First-principles data

Crystal, Space group, measured, Theory, Calculated E_gap [eV]
SrRhBi, #14, -, HSE06, 0.0
Cs₂HPO₄·2H₂O, #14, -, HSE06, 6.5
NaAm2S3, Immm, -, HSE06, 0.0
C₁₃H₁₈N₄O₂S, #2, -, HSE06, 4.4
L10 CoPd, -, "Pd0.5Co0.5 (alloy): band gap = 0 eV (metallic, no gap)", r2SCAN, 0.0
RbCdPdBr6, C2, -, HSE06, 1.6
C₁₇H₂₀N₂O, #1, -, HSE06, 4.4
Cs₂PaPu₂Se₆, #12, -, r2SCAN+rVV10, 0.2
KEuS₂, #166, -, HSE06, 1.1
Cu₉GaAl₂, #123, -, r2SCAN, 0.0
Rb2NaAl3F12, R-3m, -, HSE06, 9.1
Y₄N₂S₃, #58, -, HSE06, 2.1
Ca₂CuAu₇, #115, -, r2SCAN, 0.0
Cu₃BrF₄, #15, -, HSE06, 0.3
KCuThSeS₂, #63, -, r2SCAN+rVV10, 2.1
Zn₂ZrF₈, #12, -, HSE06, 7.1
CrTeBr, #156, -, HSE06, 1.0
C14H10Br2Cu2N4, C2/c, -, r2SCAN+rVV10, 0.8
BiTiS3, Pnma, -, HSE06, 0.8
Hf₂CoSb, #11, -, r2SCAN, 0.0
Ni₅Te₄, #87, -, r2SCAN, 0.0
KTlBr4, Pnna, -, HSE06, 2.8
half-Heusler NbRuSb, F-43m, -, HSE06, 1.0
cadmium metasilicate, #14, "band gap = 5.1 eV (powder, 10 K, synchrotron UV-VUV luminescence excitation edge)", HSE06, 4.4